Computed values

When zinc-blende Si₀.₅Ge₀.₅ (external pressure of 3 GPa) is calculated with GFN1-xTB (tight binding) (remark: without LO-TO splitting), the highest optical phonon frequency at Γ is 355 cm^-1. Experiment gives Si0.5Ge0.5 (diamond-type random alloy, Fd-3m) a highest zone-centre phonon of 490 cm⁻¹ (film, 300 K, Raman scattering).